DFT results

1. Fe in No. 225: EAM (force field) longitudinal speed of sound in a polycrystal 4.235 km/s, transverse speed of sound in a polycrystal 1.922 km/s, elastic Debye temperature 282.2 K [experimental value: Fe (Im-3m): longitudinal speed of sound 5900 m/s (typical value), transverse speed of sound 3225 m/s, or 3.225 km/s (polycrystal, soft iron), Debye temperature 470.2 K (calorimetric, low-temperature heat capacity)]
2. cubic AlP, with the lattice vectors of GaP: GFN1-xTB (tight binding) longitudinal speed of sound in a polycrystal 6.963 km/s, transverse speed of sound in a polycrystal 4.086 km/s, elastic Debye temperature 477.5 K [experimental value: unstrained AlP (F-43m): Debye temperature 687 K (300 K)]
3. ordered CdSe0.25S0.75 in No. 215: PET-OMat-S (machine-learned potential) longitudinal speed of sound in a polycrystal 3.917 km/s, transverse speed of sound in a polycrystal 1.902 km/s, elastic Debye temperature 211.9 K
4. rocksalt YAs in No. 225: CHGNet 0.3.0 (machine-learned potential) longitudinal speed of sound in a polycrystal 3.944 km/s, transverse speed of sound in a polycrystal 1.621 km/s, elastic Debye temperature 187.4 K
5. zincblende GaSb in No. 216: DFT (PBE) longitudinal speed of sound in a polycrystal 3.944 km/s, transverse speed of sound in a polycrystal 2.308 km/s, elastic Debye temperature 245.2 K [experimental value: longitudinal speed of sound 4.3 km/s, transverse speed of sound 2.52 km/s, Debye temperature 266 K (referred to 0 K)]
6. Ni3Ru in No. 166: DFT (PBE) longitudinal speed of sound in a polycrystal 6.060 km/s, transverse speed of sound in a polycrystal 3.277 km/s, elastic Debye temperature 478.2 K
7. beta-HgS in No. 216: DFT (r2SCAN) longitudinal speed of sound in a polycrystal 3.247 km/s, transverse speed of sound in a polycrystal 1.409 km/s, elastic Debye temperature 159.6 K [experimental value: HgS (cinnabar, P3121): longitudinal speed of sound 2.4 km/s, transverse speed of sound 1.27 km/s; HgS (phase not stated): Debye temperature 152 K (calorimetric, extrapolated to 0 K)]
8. ordered AlP0.25As0.75 in No. 38: DFT (PBEsol) longitudinal speed of sound in a polycrystal 6.197 km/s, transverse speed of sound in a polycrystal 3.477 km/s, elastic Debye temperature 409.8 K
9. B2 NiAl: MEAM (force field) longitudinal speed of sound in a polycrystal 6.537 km/s, transverse speed of sound in a polycrystal 3.480 km/s, elastic Debye temperature 507.0 K
10. B1 LaN: DFT (PBEsol) longitudinal speed of sound in a polycrystal 5.619 km/s, transverse speed of sound in a polycrystal 3.140 km/s, elastic Debye temperature 396.5 K [experimental value: Debye temperature 300 K (B1, calorimetric, computed per mole of metal atoms, not per mole of all atoms, low-temperature specific heat)]
11. AgPb3 in No. 221: MACE-MPA-0 (machine-learned potential) longitudinal speed of sound in a polycrystal 2.203 km/s, transverse speed of sound in a polycrystal 0.875 km/s, elastic Debye temperature 96.78 K
12. B2 MgAg in Pm-3m: PET-OMat-S (machine-learned potential) longitudinal speed of sound in a polycrystal 4.105 km/s, transverse speed of sound in a polycrystal 2.182 km/s, elastic Debye temperature 274.4 K
13. B2 LaMg in Pm-3m: PET-OMat-S (machine-learned potential) longitudinal speed of sound in a polycrystal 3.473 km/s, transverse speed of sound in a polycrystal 1.850 km/s, elastic Debye temperature 195.4 K
14. ordered Cd0.75Zn0.25Te in No. 215: SevenNet-0 (machine-learned potential) longitudinal speed of sound in a polycrystal 3.003 km/s, transverse speed of sound in a polycrystal 1.390 km/s, elastic Debye temperature 143.1 K
15. Li4FeF7 in No. 216: SevenNet-0 (machine-learned potential) longitudinal speed of sound in a polycrystal 5.226 km/s, transverse speed of sound in a polycrystal 2.382 km/s, elastic Debye temperature 343.8 K
16. face-centered cubic Hf: CHGNet 0.3.0 (machine-learned potential) longitudinal speed of sound in a polycrystal 3.079 km/s, transverse speed of sound in a polycrystal 0.883 km/s, elastic Debye temperature 106.3 K [experimental value: Hf (P63/mmc): longitudinal speed of sound 3840 m/s (polycrystal), Debye temperature 253 K; Hf (hcp, P63/mmc): transverse speed of sound 2000 m/s]
17. Sr2Si in No. 225, with the lattice vectors of Ca2Si: DFT (PBE) longitudinal speed of sound in a polycrystal 4.682 km/s, transverse speed of sound in a polycrystal 2.201 km/s, elastic Debye temperature 235.7 K
18. diamond cubic Si, 1.5 GPa: PET-OMAD-S (machine-learned potential) longitudinal speed of sound in a polycrystal 8.280 km/s, transverse speed of sound in a polycrystal 4.635 km/s, elastic Debye temperature 568.4 K [experimental value: Si (Fd-3m) at ambient pressure: longitudinal speed of sound 8.99 km/s (single crystal), transverse speed of sound 5.35 km/s (298 K, isotropic average from elastic moduli), Debye temperature 645 K (single crystal, 280 K)]
19. L12 NbCo3 in Pm-3m: PET-OMat-S (machine-learned potential) longitudinal speed of sound in a polycrystal 6.107 km/s, transverse speed of sound in a polycrystal 3.433 km/s, elastic Debye temperature 495.3 K
20. K2InCoF6 in No. 225: PET-OMat-S (machine-learned potential) longitudinal speed of sound in a polycrystal 4.808 km/s, transverse speed of sound in a polycrystal 2.442 km/s, elastic Debye temperature 321.4 K
21. aluminate sodalite Ca4Al6O12S: SevenNet-l3i5+D3(BJ) (machine-learned potential) longitudinal speed of sound in a polycrystal 7.307 km/s, transverse speed of sound in a polycrystal 3.457 km/s, elastic Debye temperature 459.1 K
22. Ti3Co5 in Im-3m: SevenNet-l3i5 (machine-learned potential) longitudinal speed of sound in a polycrystal 5.415 km/s, transverse speed of sound in a polycrystal 2.294 km/s, elastic Debye temperature 334.7 K
23. Rh3Ge in No. 221: PET-OMat-S (machine-learned potential) longitudinal speed of sound in a polycrystal 5.288 km/s, transverse speed of sound in a polycrystal 2.634 km/s, elastic Debye temperature 363.6 K
24. MgCu2-type SrAl2: PET-OMat-S (machine-learned potential) longitudinal speed of sound in a polycrystal 5.710 km/s, transverse speed of sound in a polycrystal 3.693 km/s, elastic Debye temperature 420.2 K
25. tausonite (SrTiO3): SevenNet-l3i5 (machine-learned potential) longitudinal speed of sound in a polycrystal 7.751 km/s, transverse speed of sound in a polycrystal 4.481 km/s, elastic Debye temperature 642.1 K [experimental value: longitudinal speed of sound 8.03 km/s (perovskite structure, polycrystal), transverse speed of sound 4.77 km/s (perovskite, isotropic aggregate value), Debye temperature 490 K]
26. cubic KPbCl3: MACE-MPA-0 (machine-learned potential) longitudinal speed of sound in a polycrystal 3.163 km/s, transverse speed of sound in a polycrystal 1.616 km/s, elastic Debye temperature 161.6 K
27. NaCl-type RbCl: SevenNet-0 (machine-learned potential) longitudinal speed of sound in a polycrystal 2.880 km/s, transverse speed of sound in a polycrystal 1.645 km/s, elastic Debye temperature 162.2 K [experimental value: longitudinal speed of sound 3.074 km/s (rock salt, 298 K, Hill average of single-crystal elastic constants, ultrasonic pulse), transverse speed of sound 1.657 km/s (NaCl structure, polycrystal, derived from elastic constants and density, VRH average), Debye temperature 162 K (298 K, from elastic constants, from room-temperature elastic constants)]
28. Sc3BSn in No. 221, with the lattice vectors of Sc3BPb: DFT (PBE) longitudinal speed of sound in a polycrystal 6.217 km/s, transverse speed of sound in a polycrystal 3.928 km/s, elastic Debye temperature 469.3 K
29. GaP in No. 216, with the lattice vectors of InP: PBE+D3(BJ) longitudinal speed of sound in a polycrystal 4.534 km/s, transverse speed of sound in a polycrystal 3.302 km/s, elastic Debye temperature 360.2 K [experimental value: unstrained GaP (zincblende, F-43m): Debye temperature 450 K]
30. rock-salt RbF in Fm-3m: MACE-MPA-0+D3(BJ) (machine-learned potential) longitudinal speed of sound in a polycrystal 3.370 km/s, transverse speed of sound in a polycrystal 1.869 km/s, elastic Debye temperature 219.8 K [experimental value: longitudinal speed of sound 3.42 km/s (rock salt, polycrystal), transverse speed of sound 1.82 km/s (rock salt, polycrystal), Debye temperature 215.1 K (rock salt, single crystal, 295 K, from elastic constants, Hill average of room-temperature elastic constants, ultrasonic pulse)]
31. CuAl3 in No. 221: PET-MAD-S 1.6 (machine-learned potential) longitudinal speed of sound in a polycrystal 6.179 km/s, transverse speed of sound in a polycrystal 3.254 km/s, elastic Debye temperature 444.1 K
32. CuGaSi in No. 216: PET-OMat-S (machine-learned potential) longitudinal speed of sound in a polycrystal 4.280 km/s, transverse speed of sound in a polycrystal 1.520 km/s, elastic Debye temperature 203.2 K